{"formula": "Co2 Cu3 Zr3", "sg": "P31m, no. 157", "case": "neutral antisite Cu on the Zr sublattice (Cu_Zr), 24-atom supercell", "xc": "r2SCAN", "density of states within about 0.4 eV of the Fermi energy [states/eV per atom]": 0.718}
{"formula": "Br1 Na1 O2", "sg": "P2₁/c, no. 14", "case": "neutral O self-interstitial (Oᵢ), 32-atom simulation cell, with respect to the elemental phases", "xc": "LDA", "remark": "doubtful: it includes the strain energy of another functional's geometry", "formation enthalpy [eV]": -0.8}
{"formula": "Ag4 Cu1", "case": "film with its surfaces parallel to the (001) planes, ~9 Å slab cut parallel to {111} of the cubic parent structure, with Au occupying the outermost Ag sites", "xc": "optPBE-vdW", "workfunction [eV]": 5.2}
{"formula": "Ag3AsS4", "sg": "Pmn21", "case": "(100) surface, 7.7 Å film", "xc": "PET-OMat-S (machine-learned potential)", "E_surf [J/m²]": 0.2}
{"formula": "Co1 Na2 O4 Sn1", "sg": "P2/m, no. 10", "case": "F substituting for O (F_O) (3-fold site), 1 out of 16", "xc": "r2SCAN", "lattice parameter along the a axis [Å]": 5.505, "lattice parameter b [Å]": 3.118, "lattice parameter c [Å]": 5.669, "mean dopant–neighbour distance over the 3 closest atoms [Å]": 2.271, "volumetric strain based on volume per atom [%]": 1.058}
{"formula": "As1 Cd1 In2 P3 Sn1", "sg": "Cm, no. 8", "xc": "PBEsol", "Debye temperature from elastic wave velocities [K]": 272.8}
{"formula": "In5Ga2Sn4", "sg": "C2/m", "case": "neutral In vacancy (9-fold site), 33-atom cell, from the pure elements", "xc": "PBEsol", "remark": "doubtful", "formation enthalpy [eV]": 0.3}
{"formula": "(010) In1 N2 Sc1 surface", "sg": "Pmc2₁, no. 26", "case": "6.1 Å thin film", "xc": "PBEsol", "E_surf [J/m²]": 1.3}
{"formula": "Pt1 Sc6 Sn2", "sg": "P31m, no. 157", "case": "Sb substituting for Sn (Sb_Sn), 1 out of 12", "xc": "r2SCAN", "density of states within about 0.4 eV of the Fermi energy [states/eV per atom]": 1.130}
{"formula": "CsPbBiCl6", "sg": "P312", "case": "(11-20) surface, 7.3 Å film", "xc": "r2SCAN", "E_surf [J/m²]": 0.1}
{"formula": "Na1 Sm1 Te2", "sg": "R-3m, no. 166", "xc": "PBEsol", "volume [Å³/atom]": 32}
{"formula": "Co2 Nb1", "sg": "Fd-3m, no. 227", "case": "Sc substituting for Nb (Sc_Nb), 1 out of 8", "xc": "AM05", "density of states within about 0.4 eV of the Fermi energy [states/eV per atom]": 1.460, "spin polarisation of the electronic states near the Fermi level [%]": -4.27}
{"formula": "ZrPdSi", "sg": "Pnma", "case": "neutral Zr vacancy, 24-atom cell", "xc": "LDA (VWN)", "computed electronic gap between occupied and empty levels [eV]": 0.000}
{"formula": "Hf2 S4 Se2 Ta1", "sg": "P3m1, no. 156", "case": "neutral antisite Ta on the Hf sublattice (Ta_Hf) (next to 6 S), 36-atom simulation cell, with respect to the elemental phases", "xc": "rVV10", "formation enthalpy [eV]": 1.9}
{"formula": "fluorite-type PtSn₂", "case": "Nb substituting for Pt (Nb_Pt), 1 out of 8", "xc": "r2SCAN", "lattice parameter along the a axis [Å]": 6.500, "mean dopant–neighbour distance over the 8 closest atoms [Å]": 2.835, "volumetric strain based on volume per atom [%]": 0.901}
{"formula": "manganese aluminum (MnAl)", "sg": "Pm-3m, no. 221", "case": "Au substituting for Mn (Au_Mn), 1 out of 16", "xc": "PBEsol+DMFT", "maximum dynamically screened moment of a d shell in the paramagnetic state [μ_B]": 2.770, "largest equal-time local magnetic moment of any d shell [μ_B]": 3.092}
{"formula": "H1 S2 Ta1", "sg": "R3m, no. 160", "case": "P substituting for S (P_S) (site 1 of 2), 1 out of 14", "xc": "r2SCAN+D3(BJ)", "computed largest eigenvalue gap in the neighborhood of the Fermi level [eV]": 1.722, "computed electronic gap between occupied and empty levels [eV]": 0.000}
{"formula": "N1 Pd1 Ti2", "sg": "P6₃/mmc, no. 194", "case": "neutral N vacancy (V_N), 32-atom supercell", "xc": "HSE06", "density of states within about 0.4 eV of the Fermi energy [states/eV per atom]": 0.586}
{"formula": "Hf2Nb3C2N3", "sg": "C2/m", "case": "(100) surface, 4.6 Å film", "xc": "r2SCAN", "nearest-neighbor distance averaged over all atoms [Å]": 2.046, "separation of the film's two opposite outermost atomic planes [Å]": 3.481, "separation of the closest pair of atoms [Å]": 1.972}
{"formula": "Cd1 La2 Ru2", "sg": "Immm, no. 71", "xc": "PBEsol", "volume [Å³/atom]": 22}
{"formula": "O6 Sb1 Sc1 Sr2", "sg": "C2/m, no. 12", "case": "neutral O vacancy (V_O) (5-fold site), 30-atom supercell", "xc": "M11", "computed largest eigenvalue gap in the neighborhood of the Fermi level [eV]": 8.953, "computed electronic gap between occupied and empty levels [eV]": 8.953}
{"formula": "copper germanium selenide (Cu₂GeSe₃)", "sg": "Cmc2₁, no. 36", "xc": "HSEsol", "computed energy gap [eV]": 0.8, "experiment": "Cu2GeSe3 (Imm2): band gap 0.78 eV"}
{"formula": "(100) As1 B5 P2 Sb2 surface", "sg": "C2, no. 5", "case": "3.8 Å thin film", "xc": "SCAN", "computed energy gap [eV]": 0.0}
{"formula": "(001) orthorhombic strontium stannate surface", "sg": "Pnma, no. 62", "case": "5.7 Å thin film", "xc": "rigid-ion Morse (force field)", "remark": "doubtful", "E_surf [J/m²]": 1.6}